r2SCAN predicts that AgAuP4 in Cmmm, no. 65 has an interband contribution to ε_2 at 0.5 eV of 2.0, an interband contribution to ε_2 at 0.75 eV of 12, an interband contribution to ε_2 at 1 eV of 29, an interband contribution to ε_2 at 1.25 eV of 25, an interband contribution to ε_2 at 1.5 eV of 13 and an interband contribution to ε_2 at 2 eV of 10.
HSE06 gives LaCoPO in P4/nmm, no. 129 a maximum absolute site-projected moment within Co spheres of 0.82 μ_B. In the lab, it shows an ordered moment of 0.295 μB (powder, for Co, dc magnetisation in the ferromagnetic phase).
r2SCAN gives Sr3LaPt8 in R3m, no. 160 a modulus of rigidity of 54.1 GPa, an E of 143 GPa, a ν of 0.32, a D_calc of 13.6 g/cc, a B of 136 GPa and a universal anisotropy of 0.20.
r2SCAN gives Zr2CoRh in Pmn2_1, no. 31 a Zr-4d N(E_F) per eV per Zr atom of 0.53, a Co-3d N(E_F) per eV per Co atom of 0.35 and a Rh-4d N(E_F) per eV per Rh atom of 0.16.
r2SCAN predicts that CrSnS2 in C2/m, no. 12 has a magnitude of the Cr spin magnetic moment with spin-orbit coupling of 2.66 μ_B.
r²SCAN+rVV10 predicts that Ba2CaBi2 in Cmc2_1, no. 36 has a B/G of 1.92, a v_l of 2.79 km/s, a transverse sound velocity of 1.55 km/s, an average sound speed v_avg of 1.72 km/s, a Debye characteristic temperature of 146 K and a minimum lattice thermal conductivity κ_min of 0.27 W m⁻¹ K⁻¹.
r2SCAN gives RbBrO3 in R3m, no. 160 an average Bader volume per Rb atom of 25.9 Å^3, an average Bader volume per Br atom of 13.4 Å^3 and an average Bader volume per O atom of 16.9 Å^3.
r2SCAN gives SrZrP2 in R3m, no. 160 a mean atomic volume of 23.4 A^3/atom.
r²SCAN+rVV10 gives C24H12F8I2N6O2 in P-1, no. 2 an effective electron mass at 4° to the a direction of 1.7 mₑ and an electron mass 12° off the ab-plane normal of 4.9 mₑ.
r2SCAN predicts that Ti2Co2Ag in P4/mbm has an average Bader volume per Ti atom of 9.9 Å^3, an average Bader volume per Co atom of 15.5 Å^3 and an average Bader volume per Ag atom of 18.5 Å^3.
r2SCAN gives CuSn4 in I4/mmm, no. 139 a plasma frequency of 8.50 eV, a square root of the mean-square Fermi velocity of 11.8 ×10⁵ m/s, an interconnect figure of merit ρλ of 8.65 ×10⁻¹⁶ Ω m², a minimum plasma energy ħω_p of 8.48 eV, a largest principal value of ω_p of 8.54 eV and a resistivity–mean free path product along the best axis of 8.49 ×10⁻¹⁶ Ω m².
r2SCAN predicts that Sr3Pt3Si in C2/m, no. 12 has a minimum platinum–silicon bond distance d_min of 2.38 Å, a nearest-neighbour spacing d(Pt–Pt) of 2.76 Å and a minimum strontium–platinum bond distance d_min of 3.06 Å.